First-principles data

When NaCu$_4$S$_4$ in P-3m1, No. 164 is calculated with PBEsol, the calculated band gap is 0.0 eV. We ran LDA on α-quartz germanium oxide (0001) (7.5 Å slab) and found that its electron affinity is 5.6 eV. We ran MACE-MPA-0 (machine-learned potential) on trigonal tellurium in P3$_2$21, No. 154 (remark: doubtful) and found that its volume is 33 Å³ per atom. Experimentally, Te (P3221) has a volume of 33.77 Å³/atom (diffraction). When ordered Sc$_{0.5}$In$_{0.5}$N (110) in P4/mmm, No. 123 (11.5 Å slab) is calculated with HSE06 (remark: doubtful: the step to a band edge, which was taken from another method's bands, may not hold here), the calculated band gap is 0.8 eV. We ran MACE-MPA-0 (machine-learned potential) on MnRh$_2$Pd$_2$In in Pm, No. 6 and found that its shear modulus (Hill average) is 58.35 GPa and its Young's modulus (Hill average) is 154.2 GPa. We ran PET-OMat-S (machine-learned potential) on In$_4$AlP$_2$As$_3$ (11-20) in R3m, No. 160 (4.2 Å slab) and found that its surface energy is 0.4 J/m². We ran PET-OMat-S+D3(BJ) (machine-learned potential) on β-gallia (100) (6.1 Å slab) and found that its surface energy is 0.7 J/m². We ran PBEsol on AlBN$_2$ (11-20) in P3m1, No. 156 (5.7 Å slab) and found that its mean distance to the nearest neighbour is 1.547 Å, its distance between the film's outermost nuclei is 4.652 Å and its shortest distance between two atoms is 1.448 Å. We ran PBE on Ga$_2$GeTe (11-20) in R3m, No. 160 (4.2 Å slab) and found that its ionization potential is 4.9 eV. When Sr$_2$PdO$_3$ in Immm, No. 71 is calculated with LDA, the calculated gap between filled and empty levels is 0.038 eV. We ran PET-OMat-S (machine-learned potential) on A15 triniobium aluminide and found that its volume is 18 Å³ per atom. When B2 muriate of potash in Pm-3m, No. 221 is calculated with HSE06@PBE, the calculated smallest direct gap is 6.307 eV. When KCl (Fm-3m) is measured, the band gap is 8.4 eV (direct). When Cu$_2$Ag$_2$SO in Cmm2, No. 35 is calculated with PBE+U, the calculated band gap is 0.8 eV. When the point defect Zn$_\text{Ga}$ (site 2 of 2) in Ga$_2$AlAs$_3$ in Cm, No. 8 (-1.6% (10-10) biaxial strain ({211} of the parent cubic lattice), 25% Zn-doped) is calculated with PBE, the lattice constant a is 7.112 Å, the lattice constant b is 4.006 Å, the lattice constant c is 9.808 Å, the mean distance from the doped site to its 4 nearest neighbours is 2.471 Å and the change in volume per atom is -0.151 %. When a sheet of PdPtTa4S4Se8 is calculated with PBEsol, the calculated band gap is 0.0 eV. We ran SevenNet-0 (machine-learned potential) on KLi$_4$TaO$_5$ in P-1, No. 2 and found that its bulk modulus is 65 GPa. When the (111) surface of Tl2WCl6 in Fm-3m (5.8 Å film) is calculated with PBE, the density of states within about 0.2 eV of the Fermi level is 1.289 states/eV per atom. We ran LDA on the (001) surface of Ta2NbSi6 in C222 (19.7 Å film) and found that its density of states within about 0.2 eV of the Fermi level is 0.568 states/eV per atom. We ran PBEsol on CdRh2O4 in Fd-3m and found that its birefringence (extraordinary less ordinary index) is 0.000. We ran PBEsol on the point defect V$_\text{O}^{0}$ (site 2 of 3) in NbTi$_3$O$_8$ in Cmmm, No. 65 (simulation box of 24 atoms) (remark: doubtful: the average over energy may be far from the value at the Fermi level itself, and can even change the other way) and found that its density of states within about 0.4 eV of the Fermi level is 0.488 states/eV per atom. When ordered AlP$_{0.5}$As$_{0.5}$ (110) in Pmn2$_1$, No. 31 (10.2 Å slab) is calculated with PBEsol, the ionization potential is 5.5 eV. We ran PBE on the (010) surface of TaNb3O8 in Cmmm (3.5 Å film) and found that its density of states within about 0.2 eV of the Fermi level is 0.583 states/eV per atom. We ran PBE on ScIn$_2$N$_3$ (100) in Cmc2$_1$, No. 36 (10.7 Å slab) and found that its electron affinity is 4.3 eV. We ran LDA on a two-dimensional structure of HfSeTe in P3m1, No. 156 (layer count 3) (remark: doubtful) and found that its work function is 5.1 eV.